Calculated properties

Within HISS, SnMnNa2I6 in R3 is found to have a Debye temperature (elastic) of 132.8 K.

PtIrNiV in Pmmm was studied in LDA (VWN), where its computed bandgap equals 0.0 eV.

GeO2 in I41/amd was studied in DFT (PBEsol) (remark: without LO-TO splitting), where its highest optical phonon frequency at Γ equals 797 cm⁻¹. In the lab, GeO2 (rutile, P42/mnm) shows a highest zone-centre phonon of 870 cm⁻¹ (single crystal, nonpolarized backscattering Raman).

Al3GdLa2Te6 in P1 was studied in DFT (PBEsol), where its magnetic moment equals 0.6 Bohr magnetons per atom.

Within MACE-MPA-0 (machine-learned potential), Li2CaAs2 in P-3m1 (remark: without LO-TO splitting) is found to have a highest optical phonon frequency at Γ of 333 cm⁻¹.

Sn2CuSb in R-3m (same cell size and shape as AuSn2Sb) was studied in hybrid DFT (HSE06), where its electronic density of states near the Fermi level (within about 0.2 eV) equals 0.471 states/eV per atom and its avg. Fermi velocity v_F equals 9.452 10⁵ m/s.

Within AM05, Pt3PdTi4Ge4 in P-43m is found to have a ΔH_f of -0.8 eV atom⁻¹.

Within WC, BiCuS2 in Pnma is found to have a computed direct band gap of 0.699 eV. When it is measured, the band gap is 1.65 eV (approximate value).

InGa4P2As3 in R3m (at 1 GPa) was studied in hybrid DFT (HSE06) (remark: without LO-TO splitting), where its highest optical phonon frequency at Γ equals 383 cm⁻¹.

Within SOGGA11, TiSi2C3 in P63mc (+1% axial strain in the [0001] direction) is found to have a strain energy per atom of 1.339 meV/atom and a uniaxial stress (tension positive) of 3.893 GPa.

V4CoAg in P4/mmm was studied in hybrid DFT (HSE06), where its ΔH_f equals 0.2 eV atom⁻¹.

Pt3TeSe5 in P3m1 was studied in rVV10, where its volume equals 23 Å^3/atom.